tetragonal Cu4Ni (P42/m, #84); MACE-MPA-0 (machine-learned potential); bulk elastic modulus: 140 GPa
rhombohedral Al3S2 (R-3m, #166); LDA; bulk elastic modulus: 77 GPa
In2AgAu3Sn3 (P3m1), on the lattice of In2CuAu3Sn3; PBEsol; bulk elastic modulus: 93 GPa
orthorhombic AlCo2Ta2As (Ama2, #40); MACE-MPA-0 (machine-learned potential); bulk elastic modulus: 196 GPa
tetragonal Ni12Fe3Mn (P4/mmm, #123); PET-OMat-S (machine-learned potential); bulk elastic modulus: 166 GPa
Bi3AlO (Pm-3m); r²SCAN; bulk elastic modulus: 68 GPa
Hf3Ge4 (Cmcm); MACE-MPA-0 (machine-learned potential); bulk elastic modulus: 126 GPa
tetragonal Al4NiCo5Mo2 (I4/mmm, #139); EAM (force field) (remark: doubtful: it relaxed to a cell whose proportions differ from the given one's by over 8%); bulk elastic modulus: 110 GPa
B1 zinc monoxide; PBEsol; bulk elastic modulus: 189 GPa; vs experimental value: bulk modulus 191 GPa (powder, 300 K, X-ray P-V-T Birch-Murnaghan fit)
hexagonal ruthenium diselenide (P63/mmc, #194); optB88-vdW; bulk elastic modulus: 48 GPa
trigonal Cd4SSe3 (P3m1, #156); PBEsol; bulk elastic modulus: 54 GPa
Mo8Co (I4/mmm); PBEsol; bulk elastic modulus: 268 GPa
monoclinic Cd2Sn2Se3Te (C2/m, #12); r²SCAN; bulk elastic modulus: 55 GPa
hexagonal IrCsS2 (P63/mmc, #194); HSE06; bulk elastic modulus: 76 GPa
rhombohedral tantalum(IV) selenide (R3m, #160), under 6 GPa pressure; vdW-DF-C09; bulk elastic modulus: 94 GPa; vs experimental value: TaSe2 (phase not stated) at ambient pressure: bulk modulus 44 GPa
trigonal Pt2SnS3Se3 (P3m1, #156); PET-MAD-S 1.6+D3(BJ) (machine-learned potential); bulk elastic modulus: 50 GPa
cubic NiRb3H6 (Fm-3m, #225); PBEsol; bulk elastic modulus: 21 GPa
tetragonal Al3LaMg4 (P4/mmm, #123), cell parameters taken from Mg4LaGa3; r²SCAN; bulk elastic modulus: 64 GPa
tetragonal AlGaIr2Mn2Ti2 (P-4m2, #115); LDA; bulk elastic modulus: 239 GPa
Mg6SnAl (P4/mmm), on the lattice of Mg6GaAl; PBEsol; bulk elastic modulus: 56 GPa
Hf3Fe (P4/mmm); MACE-MPA-0 (machine-learned potential); bulk elastic modulus: 108 GPa
tetragonal Ni2PtTiGe2 (P4mm, #99); PBEsol; bulk elastic modulus: 182 GPa
WRe4Al (F-43m); MACE-MPA-0 (machine-learned potential); bulk elastic modulus: 334 GPa
CsCl-type uranium monoarsenide; PBEsol; bulk elastic modulus: 112 GPa; vs experimental value: bulk modulus 121.6 GPa (8-coordinate, high-pressure phase)